Simulation summary

Ag2Se4SrZr in #35 was studied in HSE, where its calculated smallest direct gap equals 1.949 eV.

Br3Cs2I3Sn2 in #65 was studied in HSE06@PBE, where its calculated smallest direct gap equals 0.479 eV. Experimentally, Br3Cs2I3Sn2 (alloy, Pm-3m) has a band gap of 1.56 eV (diffuse reflectance).

Within GGA-PBEsol, AlGa3In2P6 in #8 is found to have a calculated smallest direct gap of 1.009 eV.

Within r²SCAN, Mg5S6Zn in #65 is found to have a calculated smallest direct gap of 2.192 eV.

Within LDA, AlO3Sc in #156 is found to have a calculated smallest direct gap of 3.507 eV.

Within HSE, ordered AlAs0.5Sb0.5 in #115 (uniaxial [100] strain of -3%, laterally clamped) is found to have a calculated smallest direct gap of 1.204 eV.

Na2H3CO4F in P21/m (+2% biaxial strain in the (010) plane) was studied in HSE06@PBE, where its calculated smallest direct gap equals 7.066 eV.

Within GW (G0W0@PBEsol), ordered Si0.5Ge0.5 in #11 (biaxially strained by +2% in the (001) plane) is found to have a calculated smallest direct gap of 0.806 eV.

CuZn2ScS4 in I-42m was studied in PW91, where its calculated smallest direct gap equals 2.001 eV.

Within LAK, ordered W0.5Mo0.5O3 in #123 is found to have a calculated smallest direct gap of 0.668 eV.

GaInPSb in #25 was studied in B3PW91 (remark: doubtful: the run may have ended in a false, metastable or unconverged electronic or spin state), where its calculated smallest direct gap equals 0.275 eV.

Within LDA, BaO9Sr2Ti3 in #123 (-1.5% axial strain in the [110] direction) is found to have a calculated smallest direct gap of 1.951 eV.